First-principles data

Q: What does r2SCAN meta-GGA give for AlGaP2Se8 in C2?
A: The V/N is 26.6 A^3/atom.

Q: What does PET-OMat-S (machine-learned potential) give for SnZn4S5 in R3m?
A: The bulk elastic modulus is 61 GPa.

Task: estimate the MACE-MPA-0 (machine-learned potential) result for CuCdZn2O4 in Pm.
Answer: bulk elastic modulus 61 GPa

Task: estimate the DFT (PBEsol) result for PtRhCo2 in P2/m.
Answer: magnetic moment per atom 1.15 μB/atom

Task: estimate the DFT (PBE) result for MnFePd2 in I-4m2 (remark: not the ground state).
Answer: density of states within about 0.2 eV of the Fermi energy 0.742 states/eV per atom, Fermi-surface average of vF 3.215 10⁵ m/s, near-EF spin polarization -60.39 % and largest atomic spin magnetic moment 3.758 μ_B

Q: What does DFT (PBE) give for SnIn2ZrO6 in R32?
A: The formation energy is -1.75 eV per atom.

Task: estimate the MACE-MPA-0 (machine-learned potential) result for WVS3Te in Pmn21 (remark: doubtful: it includes the strain energy of another functional's geometry).
Answer: formation energy -0.63 eV per atom

Task: estimate the r2SCAN meta-GGA result for TaMo2N3 in P-3m1 (+1.5% biaxial strain in (10-10), no Poisson relaxation).
Answer: density of states within about 0.4 eV of the Fermi energy 0.419 states/eV per atom

Q: What does r2SCAN meta-GGA give for Hf3TiN4 in Pm-3m (+3% biaxial strain in the (001) plane)?
A: The density of states within about 0.2 eV of the Fermi energy is 0.392 states/eV per atom and the mean biaxial stress (tension positive) is 16.35 GPa.

Task: estimate the DFT (PBE) result for CaSrTi2O6 in Pmm2 (-1.5% biaxial strain in the (001) plane) (remark: doubtful).
Answer: direction-averaged hole mass mh (harmonic mean) 1.409 m_0

Task: estimate the DFT-LDA result for La3YFe4O12 in Im-3m.
Answer: magnetic moment per atom 0.50 μB/atom

Task: estimate the PET-OMat-S+D3(BJ) (machine-learned potential) result for ordered W0.25Mo0.75S2 in Pmm2 (under biaxial strain of +2.4% in the (010) plane).
Answer: strain energy Es 16.62 meV/atom and mean biaxial stress (tension positive) 6.053 GPa

Task: estimate the r2SCAN meta-GGA result for NaLiHg in P-6m2 (on the lattice of NaAuHg).
Answer: density of states within about 0.2 eV of the Fermi energy 0.465 states/eV per atom and Fermi-surface average of vF 7.493 10⁵ m/s

Task: estimate the LAK result for PtPdSi2 in Pmn21 (at 12 GPa).
Answer: density of states within about 0.2 eV of the Fermi energy 0.212 states/eV per atom

Q: What does DFT (PBE) give for RbErFeSe3 in Cmcm?
A: The formation energy is -1.44 eV per atom.

Task: estimate the GFN1-xTB (tight binding) result for cubic aluminum monophosphide (+1.6% biaxial strain in (001), no Poisson relaxation).
Answer: strain energy Es 4.909 meV/atom and mean biaxial stress (tension positive) 2.229 GPa

Task: estimate the WC result for Mg2MoB6 in P6/mmm (remark: doubtful: it includes the strain energy of another functional's geometry).
Answer: formation energy -0.28 eV per atom

Q: What does DFT-LDA give for high-temperature clinoenstatite (magnesium metasilicate) in C2/c?
A: The mass per unit volume is 3.176 g/cm³, the mean distance to the closest neighbouring atom is 1.693 Å, the unit-cell parameter a is 10.00 Å, the lattice parameter b is 8.616 Å, the unit-cell parameter c is 5.270 Å and the ∠(a, c) of the conventional cell is 112.4 deg.
In experiments on MgSiO3 (enstatite, Pbca), the density is 3.2 g/cm³ (298 K).

Q: What does LDA (VWN) give for monoclinic hafnium(IV) oxide?
A: The computed min. direct gap is 3.990 eV.
In experiments on it, the smallest direct gap is 5.61 eV (monoclinic, powder, 300 K, diffuse reflectance).

Q: What does SevenNet-l3i5 (machine-learned potential) give for BAlAsBi in P3m1?
A: The formation energy is 0.27 eV per atom.

Q: What does r2SCAN meta-GGA give for Li13Ge5 in P-3m1 (in the Li13Sn5 lattice)?
A: The computed band gap Eg is 0.00 eV.

Q: What does DFT (PBE) give for In2AlP3 in P3m1 (+1.6% uniaxial deformation along [0001])?
A: The unit-cell parameter a is 4.086 Å, the unit-cell parameter c is 10.22 Å, the mass per unit volume is 3.929 g/cm³, the mean distance to the closest neighbouring atom is 2.482 Å, the shortest center-to-vertex distance in the In coordination polyhedron is 2.544 Å and the longest In bond length in the first coordination shell is 2.605 Å.

Q: What does DFT-LDA give for Ba2ScGaO4F2 in I4/mmm?
A: The unit-cell parameter a is 5.636 Å, the unit-cell parameter c is 8.219 Å, the mass per unit volume is 6.249 g/cm³ and the mean distance to the closest neighbouring atom is 2.147 Å.

Task: estimate the DFT (PBEsol) result for InScN2 in P3m1.
Answer: static k value 13.0